According to PBE, CoLaGe₃ in I4mm, no. 107 has a lattice constant a of 4.366 Å and a lattice constant c of 9.934 Å. In experiments on it, a = 4.351, c = 9.872 Å (tetragonal BaNiSn3 type, 300 K, powder X-ray diffraction).
At the r2SCAN+D4 level, rock-salt BaTe in Fm-3m shows a lattice constant a of 7.036 Å. In experiments on it, a = 6.99 Å (rock-salt, 298 K).